{"compound": "Fe3CrTe4", "space_group": "P-43m", "method": "MACE-MPA-0 (machine-learned potential)", "volume [Å3/atom]": 24.3}
{"compound": "Ag2CdZn3Ga2S8", "space_group": "P1", "system": "at 4 GPa", "method": "revPBE0", "calculated min. direct gap [eV]": 3.637}
{"compound": "Au2Mo", "space_group": "Cmcm", "system": "on the lattice of MoPd2", "method": "r²SCAN", "mean distance to the closest neighbouring atom [angstrom]": 2.683, "mean bond length between the Au site and its 12 nearest neighbours [angstrom]": 2.768}
{"compound": "CuPtCe2Mg4", "space_group": "Amm2", "system": "+3.38% shear strain between [100] and [010]", "method": "mBEEF", "net magnetic moment μ [μ_B/atom]": 0.32}
{"compound": "MnGeN2", "space_group": "P63/mmc", "method": "GGA-PBEsol", "formation energy from the elements [eV/atom]": -0.02}
{"compound": "Sc2Mg4N", "space_group": "I4/mmm", "method": "PET-OMat-S (machine-learned potential)", "lowest q = 0 optical phonon frequency ν_opt (minus sign if imaginary) [cm-1]": 111.0}
{"compound": "B2 IrHf", "method": "DFT-LDA", "volume [Å3/atom]": 16.8}
{"compound": "C7H4I2O", "space_group": "P21", "method": "DFT-LDA", "me* [m₀]": 3.85}
{"compound": "BiIn4S3", "space_group": "I4/mmm", "system": "at 6 GPa", "method": "BEEF-vdW", "density of states N(E) averaged over approximately EF ± 0.2 eV [states/eV per atom]": 0.348}
{"compound": "Au3InSn3", "space_group": "R-3", "method": "r²SCAN-L", "remark": "doubtful: it includes the strain energy of another functional's geometry", "formation energy from the elements [eV/atom]": -0.04}
{"compound": "CdHgSeTe", "space_group": "P3m1", "method": "PBEsol0", "calculated energy band gap [eV]": 0.87}
{"compound": "Zn2Si2As3P", "space_group": "C2", "method": "HSE", "remark": "doubtful: it includes the strain energy of another functional's geometry", "formation energy from the elements [eV/atom]": -0.31}
{"compound": "Ba2Ni2Pd2Sb3", "space_group": "I-4m2", "method": "r²SCAN", "density [g cm⁻³]": 7.305, "mean distance to the closest neighbouring atom [angstrom]": 2.780, "a-axis length [angstrom]": 4.597, "c-axis lattice parameter [angstrom]": 20.87, "mean bond length between the Ni site and its 3 nearest neighbours [angstrom]": 2.553}
{"compound": "fcc Rn", "system": "started as fcc", "method": "PET-MAD-S 1.6+D3(BJ) (machine-learned potential)", "volume [Å3/atom]": 66.5}
{"compound": "Cu2Au8Mn", "space_group": "C2/m", "method": "WC", "net magnetic moment μ [μ_B/atom]": 0.38}
{"compound": "hexagonal ZrO", "space_group": "P-62m", "system": "+1.5% biaxial strain in the (0001) plane", "method": "BLYP", "volume [Å3/atom]": 13.8, "measured": "unstrained ZrO (Fm-3m): volume 12.33 Å³/atom (diffraction)"}
{"compound": "Mg2GeS4", "space_group": "P-3m1", "system": "on the lattice of Mg2SiS4", "method": "DD-RSH-CAM", "calculated energy band gap [eV]": 3.36}
{"compound": "Fe8Co", "space_group": "I4/mmm", "method": "PET-OMat-S (machine-learned potential)", "lowest q = 0 optical phonon frequency ν_opt (minus sign if imaginary) [cm-1]": 141.5}
{"compound": "Zn3STe2", "space_group": "Imm2", "method": "PET-OMat-S (machine-learned potential)", "remark": "without LO-TO splitting", "ω_max(Γ) [cm-1]": 281}
{"compound": "In4GeP2Te", "space_group": "I-42m", "method": "GGA-PBEsol", "volume [Å3/atom]": 28.6}
{"compound": "Al4GaP2As3", "space_group": "R3m", "method": "PBEsol+D3", "direction-averaged hole mass mh (harmonic mean) [m₀]": 0.236}
{"compound": "SnTe", "space_group": "Pnma", "system": "+0.8% biaxial strain in the (100) plane", "method": "HSE", "calculated min. direct gap [eV]": 0.988, "measured": "unstrained SnTe (NaCl type, Fm-3m): band gap 0.18 eV (300 K)"}
{"compound": "Zr4Mg5", "space_group": "I4/mmm", "system": "+1% biaxial strain in the (110) plane", "method": "GGA-PBEsol", "volume [Å3/atom]": 22.4}
{"compound": "Sr2IrGa2", "space_group": "C2/m", "method": "r²SCAN+D3(BJ)-ATM+SOC", "remark": "doubtful: it includes the strain energy of another functional's geometry", "formation energy from the elements [eV/atom]": -0.54}
{"compound": "Pb2Sn3Si", "space_group": "P3m1", "method": "PET-OMAD-S (machine-learned potential)", "elastic modulus C44 [GPa]": 12.33, "ν_VRH": 0.337, "longitudinal wave speed cL in a polycrystal [km s⁻¹]": 2.970, "transverse elastic wave velocity in the polycrystal [km s⁻¹]": 1.472, "Debye temperature from elastic wave velocities [K]": 151.7}
{"compound": "CuAgCo2", "space_group": "R-3m", "system": "spins 90° spiral", "method": "WC", "net magnetic moment μ [μ_B/atom]": 0.00}
{"compound": "B3N2P", "space_group": "Fmm2", "system": "at 1 GPa", "method": "r²SCAN", "calculated energy band gap [eV]": 0.34}
{"compound": "PbInSb", "space_group": "P63mc", "system": "+3% biaxial strain in the (0001) plane", "method": "TM", "E_strained − E_unstrained [meV atom⁻¹]": 9.994, "mean in-plane normal stress in the tension-positive convention [GPa]": 1.433}
{"compound": "Sr2PtAuIn12", "space_group": "I4/mmm", "method": "HSE", "formation energy from the elements [eV/atom]": -0.38}
{"compound": "PbAg2SiSe2Te2", "space_group": "C2", "method": "GGA-PBEsol", "me* [m₀]": 0.31}
{"compound": "ZnLi3Co8Ge4", "space_group": "I4/mmm", "method": "rev-vdW-DF2", "remark": "doubtful: it includes the strain energy of another functional's geometry", "formation energy from the elements [eV/atom]": -0.07}
{"compound": "Y8P4TeSe3", "space_group": "Imm2", "system": "at 2 GPa", "method": "SG4", "volume [Å3/atom]": 22.7}